| Crystal | Space group | System | experimental value | Method | Remark | Result |
|---|---|---|---|---|---|---|
| Sr2HfZrO6 | P4/mmm | at 2.5 GPa | - | DFT-PBEsol | - | ΔV/V -1.413 % |
| InBN2 | P-6m2 | - | - | rev-vdW-DF2 | doubtful: the cell is unstable against strain in DFT | elastic stiffness constant C11 -229600 GPa; elastic stiffness constant C12 230100 GPa; elastic stiffness constant C13 62.04 GPa; elastic stiffness constant C33 32.20 GPa; elastic stiffness constant C44 35.52 GPa |
| Ca2SbPS6 | Fm-3m | - | - | DFT-PBE | - | mean atomic volume 22.4 A^3/atom |
| ordered Hf0.25Zr0.5Ti0.25O2 | P2 | at 6 GPa | - | PET-OMAD-S (machine-learned potential) | - | mean atomic volume 12.9 A^3/atom |
| Fe3Co7 | Amm2 | +2% biaxial strain in the (001) plane, other dimensions held | - | DFT-PBEsol | doubtful | strain energy 11.42 meV/atom |
| fluorite-type SiO2 | Fm-3m | - | - | DFT (LDA) | - | ΔE (vs. C2/c phase) 1033 meV/atom |
| SnBiSbS4 | - | 2D slab | - | DFT-r2SCAN | - | calculated E_g 0.86 eV |
| cubic boron arsenide | - | +1.12% shear strain between [001] and [110] | unstrained BAs (zinc blende, F-43m): smallest direct gap 4.12 eV (300 K, spectroscopic ellipsometry) | GW (G0W0 from PBE) | - | calculated minimum direct band gap 3.965 eV |
| K3MoI6 | Fm-3m | - | - | DFT-PBEsol | - | magnetization M 0.30 μB per atom |
| Cu6SeTe5 | P3m1 | at 1.5 GPa | - | optB88-vdW | - | electronic DOS in a window of about ±0.4 eV centered on the Fermi energy 0.383 states/eV per atom |
| Ti4CN3 | Cmmm | +1.6% uniaxial strain along [001] | - | DFT-PBE | - | longest C bond length in the first coordination shell 2.137 Å; mean lateral strain ε_lat -0.344 % |
| ZrSnTe4 | - | 2D slab, +0.8% biaxial strain in its plane | - | DFT-PBE | - | mean NN distance 2.933 Å; vertical distance between the top and bottom atoms 3.554 Å; distance from tellurium to the closest atom in its first coordination shell 2.922 Å; longest Te bond length in the first coordination shell 3.073 Å |